## Fe2MgO4 [Imma]
HSE06+D3 results
remark: D3 may have made this false
ΔHf: -2.1 eV per atom
expt.: Fe2MgO4 (Fd-3m): formation enthalpy = -1427.7 kJ/mol (298 K)

## Fe2GaMn [Fm-3m]
vdW-DF3-opt2 results
ΔHf: -0.1 eV per atom

## m-LaO4V
HSE06+D3 results
remark: the highest of several in any direction
wavenumber of the LO mode at the zone centre: 984 cm^-1

## AlGeNa [P4/nmm]
SCAN results
longitudinal elastic wave velocity: 4.80 km s⁻¹
transverse sound velocity: 2.75 km s⁻¹
ΘD: 328 K

## La2Zr2O7 [Fd-3m]
vdW-DF2 results
single-crystal elastic constant C33: 250 GPa
single-crystal elastic constant C44: 81.9 GPa
single-crystal elastic constant C66: 81.9 GPa

## wulfenite (MoO4Pb)
HSEsol results
total (electronic + ionic) dielectric constant: 30
expt.: static permittivity = 34 (in the basal plane, 297.5 K, dielectric measurement at 1.59 kHz)

## C11b MoSi2
MACE-MPA-0 (a learned potential that was trained on PBE), at its own relaxed structure and not DFT's results
cell volume per atom: 14 Å³ per atom
expt.: volume = 13.42 Å³/atom (diffraction)

## alpha-AgGaO2
AM05 results
cell volume per atom: 12 Å³ per atom
expt.: AgGaO2 (Pna21): volume = 13.59 Å³/atom (293 K, diffraction)

## orthorhombic Bi2S3
DFT (PBEsol) results
remark: the highest polar mode's
zone-center transverse-optic mode frequency ωTO: 289 cm^-1

## SmAlO3 [Pnma]
BLYP results
cell length a: 5.423 angstrom
lattice parameter b: 7.611 angstrom
lattice parameter c: 5.361 angstrom
expt.: a = 5.29, b = 7.474, c = 5.291 Å (diffraction, on the paper's own axes)

## Os2Sc [P6_3/mmc]
DFT (PBE) results
ΔHf: -0.4 eV per atom

## HI3O9Sr [P2_1/c]
LAK results
cell length a: 7.153 angstrom
lattice parameter b: 16.143 angstrom
lattice parameter c: 7.463 angstrom
lattice parameter β: 92.76 degrees

## A15 AuTi3
rVV10 results
Ti spin magnetic moment ms: 0.00 μB

## Mo5Ge3 [P63/mcm]
RPBE results
ΔHf: 0.0 eV per atom

## Mo3O8Zn2 [P6_3mc]
DFT (PBEsol) results
ΔHf: -1.9 eV per atom

## cubic Y2O3 [Ia-3]
PET-MAD, Reuss's bound at 300 K, on a structure that the potential relaxed and DFT didn't results
bulk modulus K: 138 GPa
expt.: bulk modulus = 147 GPa (C-type cubic bixbyite, powder, high-pressure XRD)

## NaBO2 [R-3c]
rev-vdW-DF2 results
cell volume per atom: 11 Å³ per atom
expt.: volume = 11.08 Å³/atom (diffraction)

## beta-CdP2 [P4_32_12], based on the r2SCAN crystal structure
r2SCAN with independent particles and r2SCAN's gap results
electronic contribution to the dielectric constant: 9.31
expt.: CdP2 (tetragonal): electronic permittivity = 7.7 (single crystal, along c, 300 K, infrared reflectivity oscillator fit)

## zinc-blende SZn [F-43m]
PBE0 results
cell length a: 5.421 angstrom
expt.: a = 5.411 Å (zincblende, 298 K)

## Cl3Re [R-3m]
BLYP results
remark: it relaxed far from the starting structure
cell volume per atom: 55 Å³ per atom
expt.: volume = 26.13 Å³/atom (diffraction)

## Ru
SCAN results
G_iso: 218 GPa
orientation-averaged Young's modulus: 543 GPa
isotropic Poisson ratio ν: 0.246
single-crystal elastic constant C11: 633 GPa
single-crystal elastic constant C12: 207 GPa
single-crystal elastic constant C13: 200 GPa
expt.: shear modulus = 172 GPa, Young's modulus = 430 GPa, Poisson's ratio = 0.25 (hcp), C11 = 563 GPa (hcp, 300 K), C12 = 187.8 GPa (hcp, single crystal, 298 K), C13 = 168 GPa (hexagonal, single crystal, 298 K)

## HoAu3 [Pmmn]
revTPSS results
cell volume per atom: 19 Å³ per atom
expt.: volume = 19.13 Å³/atom (diffraction)

## SiI4 [Pa-3]
SCAN results
cell volume per atom: 45 Å³ per atom
expt.: volume = 42.98 Å³/atom (diffraction)

## rock-salt IRb [Fm-3m]
HSE06 hybrid DFT results
cell volume per atom: 52 Å³ per atom
expt.: volume = 49.47 Å³/atom (diffraction)

## Cl3Y [C2/m]
rev-vdW-DF2 results
ΔHf: -2.5 eV per atom
expt.: formation enthalpy = -1000 kJ/mol, or -2.5911 eV/atom (single crystal, 298 K)

## MAX-phase AlNTi2
HSEsol results
single-crystal elastic constant C33: 331 GPa
single-crystal elastic constant C44: 147 GPa
single-crystal elastic constant C66: 148 GPa

## sursassite (Al3H3Mn2O14Si3)
SCAN results
single-crystal elastic constant C33: 289 GPa
single-crystal elastic constant C44: 65.3 GPa
single-crystal elastic constant C66: 93.9 GPa

## alpha-ThSi2-type LaSi2
vdW-DF-cx results
cell length a: 4.293 angstrom
lattice parameter c: 13.835 angstrom
expt.: a = 4.281, c = 13.75 Å (α-ThSi2 type)

## Fe4O5 [Cmcm]
r2SCAN meta-GGA results
calculated E_gap: 0.0 eV

## rhombohedral F3Ga
vdW-DF2 results
ΔHf: -2.7 eV per atom
expt.: formation enthalpy = -278 kcal/mol (single crystal, 298 K)

## Nb4O15Sr5 [P-3c1]
BLYP results
calculated E_gap: 2.9 eV
expt.: band gap = 4.04 eV (powder, diffuse reflectance onset)

## CsO6ScSe2 [Pnma], based on the r2SCAN crystal structure
PBE0 results
calculated smallest direct gap: 6.65 eV
expt.: optical gap = 5.2 eV (298 K, UV-vis diffuse reflectance)